Computed values

Compound & Symmetry & Case & Functional & Remark & Result & measured \\
\hline
barium sulfide (Ba$_2$S$_3$) & No. 2 & - & HSE06 hybrid DFT & - & calculated bandgap energy 2.65 eV & - \\
TiS & P-6m2 & +1.5% shear strain between [1-100] and [0001] & GFN1-xTB (tight binding) & - & calculated bandgap energy 0.00 eV & - \\
VTaAl$_6$ intermetallic & No. 123 & - & vdW-DF-cx & doubtful: the average over energy may be far from the value at the Fermi level itself, and can even change the other way & N(E) within ~0.2 eV of E$_F$ 0.183 states/eV per atom & - \\
magnesium tin oxide (Mg$_6$SnO$_8$) & No. 225 & - & r2SCAN+rVV10 & doubtful & direction-averaged hole mass m$_h$ (harmonic mean) 1.570 mₑ & - \\
Ca$_2$SF$_2$ & No. 164 & +1.5% shear strain between [0001] and [1-100] & DFT (PBEsol) & - & static relative permittivity 9.4 & - \\
ordered YHg$_{0.75}$Zn$_{0.25}$ & No. 123 & at 8 GPa & DFT-LDA & - & N(E) within ~0.2 eV of E$_F$ 1.092 states/eV per atom & - \\
LiAgHgSiSe3Te & P1 & - & DFT (PBEsol) & without LO-TO splitting & highest phonon wavenumber at q = 0 (without LO–TO splitting) 410 cm⁻¹ & - \\
NbAu$_3$ intermetallic & No. 194 & on the lattice of NbPd3 & r2SCAN meta-GGA & - & resistivity ρ at 300 K 115.4 μΩ cm & - \\
beta-Pt$_2$Si & - & - & DFT (PBEsol) & - & V/N 14.4 A^3/atom & Pt2Si (I4/mmm): volume = 15.49 Å³/atom (diffraction) \\
YGa6AlN8 & P-42m & - & PET-OMAD-S (machine-learned potential) & - & V/N 12.0 A^3/atom & - \\
HgTlAlSeTe$_3$ & No. 1 & - & DFT (PBEsol) & - & V/N 31.6 A^3/atom & - \\
CsSnFBr$_2$ & No. 11 & at 6 GPa & HSE03+SOC & - & calculated bandgap energy 3.47 eV & - \\
cesium rubidium gold fluoride (CsRbAuF$_6$) & No. 8 & - & r2SCAN meta-GGA & - & V/N 18.0 A^3/atom & - \\
Sn2Pb3Se2Te3 & R3m & -0.8% uniaxial strain along [1-100] & DFT (PBEsol) & without LO-TO splitting & highest phonon wavenumber at q = 0 (without LO–TO splitting) 142 cm⁻¹ & - \\
Ru$_2$Ni intermetallic & No. 139 & - & WC & - & formation energy from the elements 0.14 eV/atom & - \\
wurtzite CdSe & - & -1.5% uniaxial strain along [11-20] & bond-order (force field) & - & V/N 27.5 A^3/atom & unstrained CdSe (P63mc): volume = 28.05 Å³/atom (diffraction) \\